DFT results

crystal & space group & theory & result & experiment \\
\hline
CdZn4S5 & I-4 & HSE06 & computed minimum direct band gap 3.04 eV; computed fundamental gap including spin–orbit effects 3.01 eV & CdZn4S5 (alloy, F-43m): band gap = 3.25 eV (film, 190 nm, optical absorption) \\
Th2Ru2Pb & Cmmm & rev-vdW-DF2 & average volume per atom 23.8 A^3/atom & - \\